Formula & Symmetry & System & lab value & Theory & Remark & Result \\
\hline
Hf2CN & R-3m, No. 166 & - & - & r²SCAN & - & density of states within about 0.2 eV of the Fermi level 0.207 states/eV per atom; mean Fermi velocity 9.602 10⁵ m/s \\
LuLa & - & (11-20)-oriented film, about 11 Å thick & - & r²SCAN & - & work function 2.75 eV \\
MnFe2 & P-3m1, No. 164 & (0001)-oriented surface, 9.7 Å film & - & GGA-PBE & doubtful & surface energy 2.60 J/m² \\
TlGaTe2 & I4/mcm & (100) surface, 8.4 Å film & bulk TlGaTe2 (I4/mcm): band gap 0.84 eV (thermal gap from electrical transport) & GGA-PBEsol & - & calculated band gap 0.76 eV \\